{"compound": "tetragonal LiClF", "space_group": "I4/mmm", "method": "HSE06", "theoretical band gap [eV]": 2.8}
{"compound": "triclinic ordered MgAs0.5P3.5", "space_group": "P1", "method": "PBEsol", "theoretical band gap [eV]": 0.3}
{"compound": "chalcopyrite ZnSnAs2", "method": "PBE0", "theoretical band gap [eV]": 1.2, "measured": "band gap 0.73 eV (chalcopyrite, 300 K)"}
{"compound": "Al4NSb3", "space_group": "I-42m", "method": "r²SCAN", "theoretical band gap [eV]": 0.4}
{"compound": "ZrWN", "space_group": "P31m", "system": "on the lattice of TiWN", "method": "HSEsol", "theoretical band gap [eV]": 0.0}
{"compound": "Zn2SnSe3S", "space_group": "Cm", "method": "GW (G₀W₀@HSE06)", "theoretical band gap [eV]": 2.7}
{"compound": "rhombohedral Be3Cd2Zn2Te7", "space_group": "R3m", "method": "HSE06", "theoretical band gap [eV]": 2.2}
{"compound": "BeZnSe2", "space_group": "P-4m2", "system": "+2% uniaxial strain along [001]", "method": "HSE06", "theoretical band gap [eV]": 3.4}
{"compound": "HfTaAlC", "space_group": "P-6m2", "method": "HSEsol", "theoretical band gap [eV]": 0.0}
{"compound": "TaNbO2I4", "space_group": "Cm", "method": "LDA", "theoretical band gap [eV]": 0.7}
{"compound": "rhombohedral HfSiCSn", "space_group": "R3m", "system": "at the lattice parameters of GeSiCSn", "method": "HSE06", "theoretical band gap [eV]": 0.0}
{"compound": "CaF2-type PtAl2", "system": "-2.4% uniaxial strain parallel to [111]", "method": "r²SCAN", "theoretical band gap [eV]": 0.0, "measured": "unstrained PtAl2 (Fm-3m): band gap 0 eV (a metal, no gap)"}
{"compound": "monoclinic GaB4As5", "space_group": "Cm", "method": "AM05", "theoretical band gap [eV]": 0.5}
{"compound": "monoclinic BiInS3", "space_group": "P2_1/m", "method": "r2SCAN+rVV10", "theoretical band gap [eV]": 1.6, "measured": "BiInS3 (Pnma): band gap 1.3 eV (film, 500 nm, optical absorption)"}
{"compound": "Ca6Al3GaAs8", "space_group": "P1", "method": "GW (G₀W₀@r2SCAN)", "theoretical band gap [eV]": 1.9}
{"compound": "monoclinic Au2CaSnS3Te", "space_group": "Cm", "method": "r2SCAN+SOC", "theoretical band gap [eV]": 1.1}
{"compound": "NiAuSn", "space_group": "I4/mmm", "method": "HSE12s", "theoretical band gap [eV]": 0.0}
{"compound": "tetragonal NiAu3", "space_group": "P4/mmm", "method": "HSEsol", "theoretical band gap [eV]": 0.0}
{"compound": "1:2 ordered perovskite Ba3MgTa2O9", "method": "HSE06", "theoretical band gap [eV]": 4.9}
{"compound": "HfSnPtSe6", "space_group": "R3", "method": "HSE06+D3(BJ)", "theoretical band gap [eV]": 1.1}
{"compound": "tetragonal rutile SnO2", "system": "(100) biaxial strain, ε = -0.75%", "method": "HSE06", "theoretical band gap [eV]": 3.0, "measured": "unstrained SnO2 (P42/mnm): band gap 3.6 eV (300 K, optical)"}
{"compound": "In2Ga3AsP4", "space_group": "Imm2", "method": "HSE06", "theoretical band gap [eV]": 1.6}
{"compound": "Cs2TaOBrCl4", "space_group": "I4mm", "method": "OFR2", "theoretical band gap [eV]": 2.4}
{"compound": "orthorhombic Ti2RuSi2", "space_group": "Immm", "method": "PBEsol+DMFT", "theoretical band gap [eV]": 0.0}
{"compound": "triclinic ordered Hf0.75Zr0.25O2", "space_group": "P1", "method": "revPBE0", "theoretical band gap [eV]": 6.6}
{"compound": "Rh2NiIn4", "space_group": "I4/mmm", "method": "HSE06", "theoretical band gap [eV]": 0.0}
{"compound": "orthorhombic Hf4BN", "space_group": "Cmmm", "method": "HSE06", "theoretical band gap [eV]": 0.0}
{"compound": "trigonal MgZn2Se2Te", "space_group": "P3m1", "method": "LC-ωPBE", "theoretical band gap [eV]": 6.1}
{"compound": "monoclinic Hf2ZrIr6Pt3", "space_group": "C2/m", "system": "(001) biaxial strain, ε = -0.75%", "method": "HSEsol", "theoretical band gap [eV]": 0.0}
{"compound": "monoclinic InGa2Te2", "space_group": "Cm", "method": "HSE06", "theoretical band gap [eV]": 0.0}
{"compound": "TiPdP", "space_group": "P-62m", "system": "on the lattice of ScPdP", "method": "r²SCAN", "theoretical band gap [eV]": 0.0}
{"compound": "tetragonal Ru2Rh", "space_group": "I4/mmm", "method": "HISS", "theoretical band gap [eV]": 0.0}